Formula & Symmetry & System & Theory & Remark & Calculated VBM–CBM gap [eV] & experimental value \\
\hline
Pb$_{2}$ZrTiO$_{6}$ (lead zirconium titanium oxide) & P4/mmm & input structure in space group P4/mmm & rSCAN & - & 2.66 & - \\
MgCdZn2O4 & P3m1 & +1.5% biaxial strain in the (0001) plane & PBE & - & 0.20 & - \\
AuAgSn2In2 & P-6m2 & - & PBE & - & 0.00 & - \\
PtZnO$_{2}$ (platinum zinc oxide) & P4/nmm & (001)-plane biaxial strain: -0.75% & HSE06@PBE & - & 2.24 & - \\
MgZnO2 & P-6m2 & - & LDA & - & 1.22 & Mg0.5Zn0.5O (alloy): band gap 4.5 eV (film, metastable solid solution) \\
Hf1 O1 Si1 & P4/nmm & - & r2SCAN & - & 0.00 & - \\
wurtzite BeO & P63mc & +1.6% biaxial strain in the (10-10) plane & revPBE+D3(BJ) & - & 7.33 & unstrained BeO (P63mc): band gap 10.6 eV \\
Sn3S2Se & C2/m & Immm order & PBE & - & 0.00 & - \\
Ge1 Sb4 Si2 & P2$_{1}$/m & - & PBE+D3 & - & 0.00 & - \\
Be3 Bi1 N1 & Pmmm & - & LAK & - & 0.00 & - \\
Sc$_{3}$InAl$_{2}$N$_{6}$ (scandium indium aluminum nitride) & C2 & - & rev-vdW-DF2 & - & 1.28 & - \\
Ba4 Cl3 Mg2 P3 & C2/m & - & PBEsol & doubtful: the gap is so narrow that the bands may be crossed or inverted & 0.08 & - \\
In$_{2}$GaAs$_{3}$ (indium gallium arsenide) & P3m1 & (0001)-plane biaxial strain: +3% & r²SCAN+D4 & - & 0.17 & - \\
Al4 As3 Sb1 & P$\bar{4}$3m & (001)-plane biaxial strain: +1.5% & LDA+SOC & - & 0.45 & - \\
W$_{5}$Mo$_{2}$N$_{7}$ (tungsten molybdenum nitride) & P$\bar{6}$m2 & at 2 gigapascals & r2SCAN & - & 0.00 & - \\
LaTaO4 & P-4m2 & - & PBE0 & - & 4.26 & - \\
HfTaC$_{2}$ (hafnium tantalum carbide) & P4/mmm & - & rev-vdW-DF2 & - & 0.00 & - \\
Cd4 Hg4 S7 Se1 & Pm & (001)-plane biaxial strain: +1% & HSE06 & - & 1.10 & - \\
Mg1 O6 Si2 Zn1 & Cm & keeping the MgZnGe$_{2}$O$_{6}$ lattice & HSE06@PBE & - & 3.52 & - \\
Cs2Sn2Br3I3 & Cmmm & -1.5% uniaxial strain along [100], other dimensions held & PBE & - & 0.00 & unstrained Cs2Sn2Br3I3 (alloy, Pm-3m): band gap 1.56 eV (diffuse reflectance) \\
O8 Si1 Ti3 & Pm & - & r2SCAN & - & 3.07 & - \\
Cu-In compound CuIn & P$\bar{6}$m2 & keeping the AgIn lattice & r2SCAN & - & 0.00 & - \\
chalcopyrite AgGaS$_{2}$ & I$\bar{4}$2d & - & HSE06@PBE & - & 2.20 & band gap 2.73 eV (direct) \\
MoGe & P213 & on the lattice of RuGe & PBEsol & - & 0.00 & - \\